Simulation summary

According to PET-OMAD-S (machine-learned potential), the Sc-Ag-Ir compound Sc3AgIr2 (space group P-3m1, #164) has a Hill shear modulus of 45.42 GPa, a VRH Young's modulus of 122.7 GPa, a highest zone-center phonon frequency of the computed cell of 271.1 cm^-1, a formation energy referenced to the Pm-3m phases of ScIr and ScAg of -10.40 meV per atom, a Voigt-Reuss-Hill Poisson ratio ν_VRH of 0.351 and a polycrystalline longitudinal sound velocity of 4.405 km/s.

According to DFT (LDA), β-lithium aluminide (space group Fd-3m, #227) ((110)-plane biaxial strain: +2.25%) has a density of states within about 0.2 eV of the Fermi energy of 0.201 states/eV per atom and an average electron speed at the Fermi level of 5.547 10⁵ m/s.

According to DFT-HSE06, InGa2P2As (space group I-4m2) (+3.6% biaxial strain in the (001) plane, other dimensions held) has a theoretical electronic band gap of 1.06 eV.

According to r²SCAN+rVV10, Cu3Si (space group Pm-3m) has a density of states within about 0.2 eV of the Fermi energy of 0.268 states/eV per atom, an average electron speed at the Fermi level of 10.21 10⁵ m/s, a direction-averaged Drude plasma frequency of 8.251 eV and an orientationally averaged ρλ figure of merit of 7.821 10⁻¹⁶ Ω m².

At the DFT (LDA) level, Cs2SeS2 (space group Cmc21, #36) shows an E_form of -0.94 eV per atom.

At the MEAM (force field) level, the Fe-Mn compound FeMn4 (space group I4/m, #87) (keeping the FeNi4 lattice) shows a minimum optical phonon frequency ω_min at the Γ point (imaginary modes negative) of 170.1 cm^-1.

At the DFT-HSE06 level, the Sc-Nb-Al compound ScNb2Al (space group P4/mmm, #123) (remark: doubtful: the average over energy may be far from the value at the Fermi level itself, and can even change the other way) shows a density of states within about 0.2 eV of the Fermi energy of 0.522 states/eV per atom.

At the OFR2 level, Zr3SiC (space group Pm-3m) shows an E_form of -0.51 eV per atom.

At the DSH level, barium zinc oxide (BaZn2O3) (space group Immm, #71) shows a theoretical minimum direct energy gap of 4.563 eV.

At the DFT-PBEsol level, the Zr-Pt-Pd-Zn compound ZrPtPdZn (space group Imm2, #44) shows a density of states within about 0.2 eV of the Fermi energy of 0.584 states/eV per atom, an average electron speed at the Fermi level of 4.821 10⁵ m/s, a c11 of 176.0 GPa, a c12 of 175.8 GPa, a c44 of 41.29 GPa and a Hill shear modulus of 13.29 GPa.

According to DFT-PBEsol, the Lu-Cu-Sn compound LuCuSn (space group P63mc, #186) has a minimum optical phonon frequency ω_min at the Γ point (imaginary modes negative) of 92.57 cm^-1.

At the v2-sregTM level, the Sc-Mn-Au compound ScMnAu4 (space group P4/mmm, #123) shows a density of states within about 0.4 eV of the Fermi energy of 0.360 states/eV per atom, a spin polarization around the Fermi energy of 2.87 % and a largest single-site spin moment (m_max) of 3.962 Bohr magnetons.

At the B3LYP level, scandium aluminum nitride (ScAlN2) (space group P-4m2, #115) (external pressure of 4.5 GPa) shows a theoretical minimum direct energy gap of 4.729 eV.

At the WC level, the V-Ir compound VIr3 (space group Pm-3m, #221) (+3% axial strain in the [001] direction) shows an atomic volume of 13.9 A^3/atom. In the lab, unstrained VIr3 (Pm-3m) shows a volume of 13.85 Å³/atom (diffraction).

At the r²SCAN+D3(BJ)-ATM level, calcium magnesium cadmium oxide (CaMg2CdO4) (space group Cmmm, #65) ((001)-plane biaxial strain: -1.5%) shows a static relative permittivity of 26.2.

According to DFT (LDA), La2Ni2GeSi (space group P-6m2, #187) (remark: without LO-TO splitting) has a top zone-centre optical mode of 325 cm^-1.

According to DFT-PBEsol, InAl2Ga4P4Sb3 (space group Cm) has an atomic volume of 24.2 A^3/atom.

At the r²SCAN+rVV10 level, the Au-Ni-Zn compound AuNi2Zn (space group I-4m2, #119) (keeping the AuCu2Zn lattice) shows a theoretical electronic band gap of 0.00 eV.

According to DFT (LDA), Ca5MgGe2O2 (space group Imm2) has an atomic volume of 19.1 A^3/atom.

At the mBEEF level, Sr2Ag8ZnHg (space group P-6m2) shows a density of states within about 0.4 eV of the Fermi energy of 0.351 states/eV per atom.

At the OFR2 level, zinc aluminum bismuth telluride (ZnAlBiTe) (space group R3m, #160) shows a theoretical electronic band gap of 0.51 eV.

According to Stillinger-Weber (force field), Hg2Zn2Se3Te (space group Cm, #8) ((001)-plane biaxial strain: -2.4%) has a minimum optical phonon frequency ω_min at the Γ point (imaginary modes negative) of 51.86 cm^-1.

According to vdW-DF3-opt2, ZnAlAsSe (space group R3m) has an atomic volume of 23.0 A^3/atom.

According to PBEsol+D3, CdSnSiO5 (space group C2/c, #15) (-2.4% axial strain in the [001] direction) has a theoretical electronic band gap of 2.45 eV.